Computed values

| compound | space group | theory | remark | result | measured |
|---|---|---|---|---|---|
| cubic chromium nitride | - | DFT (r2SCAN) | not the ground state | N(E) within ~0.2 eV of EF 0.270 states/eV per atom; average electron speed at the Fermi level 2.636 10⁵ m/s; spin polarization around the Fermi energy 70.62 %; maximum site-projected spin moment 2.700 μB | ordered moment 2.4 μB (for Cr, in the orthorhombic phase below the Néel point, by neutron diffraction) |
| Cr2WMoN4 | P3m1, #156 | DFT (PBE) | doubtful | N(E) within ~0.4 eV of EF 0.603 states/eV per atom | - |
| WP2 (tungsten diphosphide) | I4/mmm, #139 | PBE+D3(BJ) | - | N(E) within ~0.2 eV of EF 0.531 states/eV per atom; average electron speed at the Fermi level 6.955 10⁵ m/s | - |
| wurtzite gallium nitride | - | GW (G0W0 from PBE) | - | calculated lowest direct bandgap 3.130 eV | band gap 3.44 eV (hexagonal, 298 K) |